{"formula": "RuMnW2", "sg": "Fm-3m", "xc": "HSE06", "atomic volume [A^3/atom]": 14.7}
{"formula": "BaSr2CaTe4", "sg": "P2/m", "xc": "PET-MAD-S 1.6+D3(BJ) (machine-learned potential)", "atomic volume [A^3/atom]": 37.1}
{"formula": "Zn4PbSeTe4", "sg": "I4/mmm", "xc": "PBEsol", "atomic volume [A^3/atom]": 23.9}
{"formula": "LaKO2", "sg": "R3m", "xc": "r²SCAN", "atomic volume [A^3/atom]": 18.8, "observed": "LaKO2 (R-3m): volume 18.49 Å³/atom (diffraction)"}